α-SrMnO$_3$ (P6$_3$/mmc) by r2SCAN -> T$_N$ 206 K, magnetic transition temperature from mean-field theory (MFT) 345 K, Curie–Weiss temperature -387 K, magnon bandwidth 61 meV, largest spin-wave velocity 18 km s⁻¹ [experiment: Néel temperature 270 K (4H, three-dimensional order; dimer spins align below 350 K)]
Y$_3$Co$_2$In$_3$ (Amm2) by r2SCAN -> T$_N$ 242 K
EuIrSi$_3$ (I4mm) by r2SCAN+U -> T$_N$ 35 K, magnetic transition temperature from mean-field theory (MFT) 38 K, Curie–Weiss temperature -19 K, magnon bandwidth 3.5 meV, largest spin-wave velocity 2.6 km s⁻¹, spin-wave velocity along the slowest direction 1.4 km s⁻¹ [experiment: Néel temperature 51.8 K (for Eu, of the Eu moments, by heat capacity, on a polycrystal), Curie-Weiss temperature -17 K (for Eu, from the magnetic susceptibility, on a polycrystal)]
Ag$_2$Cr$_2$SiS$_6$ (C2/m) by r2SCAN -> T$_N$ 60 K, magnetic transition temperature from mean-field theory (MFT) 171 K, magnon bandwidth 32 meV, largest spin-wave velocity 13 km s⁻¹, spin-wave velocity along the slowest direction 3.6 km s⁻¹
ZrNi$_2$P$_2$ (P$\bar{3}$m1) by r2SCAN -> T$_N$ 86 K, largest spin-wave velocity 35 km s⁻¹
MnPdS$_4$ (Imma) by r2SCAN -> T$_N$ 101 K, magnetic transition temperature from mean-field theory (MFT) 154 K, Curie–Weiss temperature -37 K, magnon bandwidth 50 meV, largest spin-wave velocity 12 km s⁻¹, spin-wave velocity along the slowest direction 6.9 km s⁻¹
Ba$_3$Rh$_2$O$_7$ (I4/mmm) by r2SCAN -> T$_N$ 151 K
Cr2NiRh2 (C2/m) by r2SCAN -> T$_N$ 658 K, largest spin-wave velocity 120 km s⁻¹, spin-wave velocity along the slowest direction 85 km s⁻¹